Computed values

[HSE06 hybrid DFT] Ba(OH)2·H2O (Pm, No. 6): computed E_g (direct) = 6.50 eV
[r²SCAN+rVV10] CsGeCl3 (P2_12_12_1, No. 19): volume per atom = 31 Å^3/atom
[r2SCAN meta-GGA] NbPtB (Pnma): mass density = 12.89 g/cc, decomposition energy ΔE_d (compound minus competing phases) = 135 meV/atom, E_coh = 6.74 eV atom⁻¹, total density of states (TDOS) at E_F = 0.19 per eV per atom
[r2SCAN meta-GGA] CsCdI3 (Pm-3m): net spin moment = 0.0 μB per atom
[r²SCAN+rVV10] HgTi2N2Cl4 (P2_1/c, No. 14): volume per atom = 20 Å^3/atom
[r2SCAN meta-GGA] ordered NaSn0.5Si0.5 (C2/c, No. 15): mass density = 2.96 g/cc, decomposition energy ΔE_d (compound minus competing phases) = 65 meV/atom, E_coh = 2.64 eV atom⁻¹
[r²SCAN+U fit to orders] calcite-type NiCO3, transition: Néel: molecular-field Néel point (fit to ordered spin states) = 25 K, Curie–Weiss temperature Θ_CW from exchange parameters fitted to magnetic orderings = -9 K, spin-wave bandwidth (total-energy mapping method) = 7 meV, magnon speed from a fit to the energies of magnetic configurations = 1.7 km s⁻¹
[DFT (PBE)] TbPdTl (P-62m) (remark: 4f levels left out): computed bandgap = 0.0 eV
[r²SCAN+rVV10] GdBi2I4Br (P2_1/m, No. 11) (remark: the magnetic order is undecided): maximum local magnetic moment = 7.01 μ_B, saturation magnetisation μ_0M_s = 0.26 T, energy of the lowest non-ferromagnetic order relative to the ferromagnetic state = 0.0 meV per magnetic atom
[r2SCAN meta-GGA] Bi4TeS2 (R3m, No. 160): mass density = 7.72 g/cc, decomposition energy ΔE_d (compound minus competing phases) = 27 meV/atom, E_coh = 2.72 eV atom⁻¹, total density of states (TDOS) at E_F = 0.04 per eV per atom; vs expt.: Bi4TeS2 (joséite, R-3m): density = 8.23 g/cm³
[r²SCAN+rVV10] CrBrCl (Cmc21): computed E_g (direct) = 1.20 eV
[DD-r²SCANH with spin-orbit coupling] orthorhombic BaI2 (Pnma, No. 62): offset of the lowest direct gap above the band gap computed with DD-r²SCANH = 0.00 eV
[DFT (PBE)] ThCr2Si2-type SrRh2As2: net spin moment = 0.0 μB per atom
[r²SCAN+rVV10] Cs2AgBiI6 (P-3m1, No. 164): net spin moment = 0.0 μB per atom
[r²SCAN+U] ZnCoF5 (C2/c, No. 15), non-spin-polarized: E_form = -2.2 eV atom⁻¹
[r2SCAN meta-GGA] Al17Mo4S32 (P-42m): volume per atom = 20 Å^3/atom
[r²SCAN+U] Ca3EuN2H2 (R3m, No. 160): divalent-to-trivalent valence transition energy = 0.47 eV per ion, volume contraction on going from the divalent to the trivalent state = 3.8 %
[r2SCAN meta-GGA] RbGd2CuSe4 (Cmcm, No. 63): volume per atom = 27 Å^3/atom; vs expt.: volume = 26.63 Å³/atom (diffraction)
[r2SCAN meta-GGA] Ni6CuBe2 (Immm): bulk modulus B = 201 GPa
[r²SCAN+rVV10] Lu2HfN3Br (R-3m, No. 166): volume per atom = 15 Å^3/atom
[DFT (PBE)] Ag4Sn3Se5 (R-3m, No. 166): E_form = -0.2 eV atom⁻¹
[DFT (PBE)] Cu3Be7B2 (R3m, No. 160): bulk modulus B = 155 GPa
[r2SCAN meta-GGA] KAgFeSe2 (Cccm, No. 66): volume per atom = 24 Å^3/atom
[r²SCAN+rVV10] Ag2Fe3Cl13 (P1, No. 1): volume per atom = 26 Å^3/atom
[HSE06 hybrid DFT] ordered Cs0.5Rb1.5Te (P2_1/m, No. 11): computed bandgap = 2.6 eV
[r2SCAN meta-GGA] LiSmS2 (P63mc): E_form = -2.0 eV atom⁻¹
[r2SCAN meta-GGA] RbPrTe4 (P4/nbm, No. 125) (remark: 4f moments left out): net spin moment = 0.0 μB per atom
[DFT (PBE)] Be2BC (R-3m, No. 166): net spin moment = 0.0 μB per atom
[G0W0@r²SCAN, before the exciton] Ca2WPN5 (Ima2, No. 46): computed QP gap E_g (G₀W₀, no e–h interaction) = 1.82 eV
[HSE06 hybrid DFT] CsSnI2Br perovskite (P4/mmm): computed E_g (direct) = 0.47 eV, computed fundamental gap including spin–orbit effects = 0.13 eV; vs expt.: CsSnI2Br (alloy, Pm-3m): band gap = 1.37 eV (film, optical absorption onset); CsSnI2Br (phase not stated): optical gap = 1.37 eV (Tauc plot)
[PBEsol+DMFT at 600 K with a fixed double counting] Ti3VNi4Sn4 (P-43m, No. 215), double counting: fixed, kelvin: 600: minimum of the magnetic-ion character at the VBM and at the CBM (DMFT, 0 if gapless or if the gap is set by a wide band) = 0.0 %
[DFT (PBE)] CePtSb (P6_3mc, No. 186): volume per atom = 25 Å^3/atom